Calculated properties

(COS)(CO2)7 (space group #4), (010) surface plane by r2SCAN+rVV10 → surface energy γ 0.12 J m⁻²
Ti2AgC (space group #63) by DFT (r2SCAN) → magnetic moment 0.00 Bohr magnetons per atom
PdHfTi2S6 (space group #148), (2-1-16) surface plane by DFT (r2SCAN) → workfunction 5.16 eV
AgGaP2S6 (space group #5) by r2SCAN+rVV10 → barrier height for layer gliding 1.15 meV/Å²
NaSr(BF4)(SO4) (space group #59), (010) surface plane by DFT (r2SCAN) → surface energy γ 0.23 J m⁻²
BaLa11 (space group P-3m1) by DFT (PBEsol) → formation energy per atom 0.03 eV/atom
Cs3BiO3 (space group #198) by hybrid DFT (HSE06) → formation energy per atom -1.29 eV/atom
CoPt2 (space group I4/mmm), (102) surface by DFT (r2SCAN) → workfunction 5.10 eV
geikielite (magnesium titanium trioxide), (10-14) surface plane by DFT (r2SCAN) (remark: about 1.5 eV less on a face of like energy) → E_vac − E_VBM (semilocal DFT) 7.66 eV, electron affinity χ from a semilocal functional 3.61 eV
Cd(SH)Br (space group P63mc) by hybrid DFT (HSE06) → calculated minimum direct energy gap 3.69 eV
Yb3Ni7B2 (space group #166) by DFT (r2SCAN) → G-modulus 71 GPa, elastic modulus (E) 181 GPa
Na3Li8CuAl12O24 (space group #166) by hybrid DFT (HSE06) → V/N 8.5 Å^3/atom
SrMg2As2 (space group #62) by DFT (r2SCAN) → G-modulus 23 GPa, elastic modulus (E) 59 GPa
Sr16Ge3As2Te7 (space group P1), (11-2) surface by r2SCAN+rVV10 (remark: may be polar) → surface energy γ 0.71 J m⁻²
Ba6Mg7F26 (space group #71), (123) surface plane by r2SCAN+rVV10 → valence band maximum below the vacuum level 8.20 eV
Ti2GeO6 (space group #87) by DFT (r2SCAN) → V/N 11.0 Å^3/atom
Fe4CoAl (space group P4/mmm) by DFT (r2SCAN) → mass density 7.21 g/cm³, energy above the lowest-energy combination of other phases 74 meV atom⁻¹, E_coh 4.63 eV/atom, Fermi-level density of states 0.59 per eV per atom
CaLa3Hf2Ru2O12 (space group P1) by DFT (r2SCAN) → G-modulus 64 GPa, elastic modulus (E) 173 GPa
Ba24In15SbP32 (space group #1) by HSEsol → V/N 29.4 Å^3/atom
SrCu2(BO3)2 (strontium copper borate) (space group #121) by DFT (r2SCAN) → B0 79 GPa
ScCo8Ru8InAl14 (space group P-4m2) by DFT (r2SCAN) → magnetic moment 0.00 Bohr magnetons per atom
B2 ScRh (space group Pm-3m), (211) surface by DFT (r2SCAN) → workfunction 3.38 eV
Mg8Hg7RhTe16 (space group R3m) by r2SCAN+rVV10 → mass density 5.79 g/cm³, energy above the lowest-energy combination of other phases 76 meV atom⁻¹, E_coh 2.59 eV/atom
gahnite (zinc aluminate) by hybrid DFT (HSE06) → V/N 9.4 Å^3/atom; vs experiment: volume 9.44 Å³/atom (diffraction)